DFT results

crystal, space group, case, experimental value, theory, remark, result
rock salt ScS, Fm-3m, +3.6% axial strain along [110] at fixed cross-section, -, DFT (LDA), without LO-TO splitting, top zone-centre optical mode 343 cm⁻¹
AgCuGa2Te3S, Cm, +1.5% equibiaxial strain in (001), -, DFT-r2SCAN, -, longest center-to-vertex distance in the Cu coordination polyhedron 2.276 Å; lattice strain perpendicular to the (001) planes -1.819 %
FeRuIr6, Cmmm, -, -, DFT-HSE06, not the ground state; doubtful, K_0 350 GPa
ZnPb5Se6, C2/m, -, -, DFT-r2SCAN, -, directional harmonic mean hole mass ⟨1/m_h*⟩⁻¹ 0.345 m_0
ordered Mg0.6Hg0.4Te, R3m, at 1 GPa, -, DFT-PBEsol, -, atomic volume 33.0 Å³ per atom
LuAgSn, P63mc, -, -, r2SCAN+SOC, -, formation enthalpy -0.56 eV/atom
CaS2, C2/c, -, -, DFT (LDA), -, atomic volume 20.6 Å³ per atom
RuCoPbO6, P312, -, -, MACE-MPA-0 (machine-learned potential), without LO-TO splitting, top zone-centre optical mode 569 cm⁻¹
TaV2Ru3Co3Pt3, P-1, -, -, optPBE-vdW, -, atomic volume 13.6 Å³ per atom
Sc2IrAg, Fm-3m, same cell size and shape as Sc2IrCu, -, DFT (LDA), -, theoretical bandgap energy 0.00 eV
K4PdPtS4, Cm, -, -, r2SCAN+D3(BJ)-ATM, doubtful, directional harmonic mean hole mass ⟨1/m_h*⟩⁻¹ 1.428 m_0
ordered ZrTe0.75Se1.25, Cm, -, -, optB88-vdW, doubtful: it includes the strain energy of another functional's geometry, ZrTe2–ZrSe2 mixing energy (P-3m1 endmembers as reference) 10.15 meV per atom
vacancy-ordered double perovskite Cs2PtCl6, -, at 1 GPa, Cs2PtCl6 (Fm-3m) at ambient pressure: optical gap = 2.16 eV (powder), HSE06@PBE, -, theoretical bandgap energy 3.25 eV
ordered Ga0.25Al0.75Sb, Pmm2, -, -, DFT-r2SCAN, -, cell parameter a 4.362 Å; unit-cell parameter b 8.723 Å; c 6.165 Å; ρ_calc 4.515 g/cm3; mean nearest-neighbour distance 2.667 Å; Al–neighbour distance averaged over the 4 closest atoms 2.673 Å
TiV2S3Se3, P3m1, -, -, SCAN, -, DOS near E_F (about ±0.2 eV) 0.397 states/eV per atom; near-E_F spin polarization 71.24 %; maximum spin magnetic moment on a single atom 1.311 Bohr magnetons
NaBaAgSnSe4, I-4, -, -, DFT-r2SCAN, -, lowest zone-center optical phonon frequency (negative if imaginary) 31.12 cm⁻¹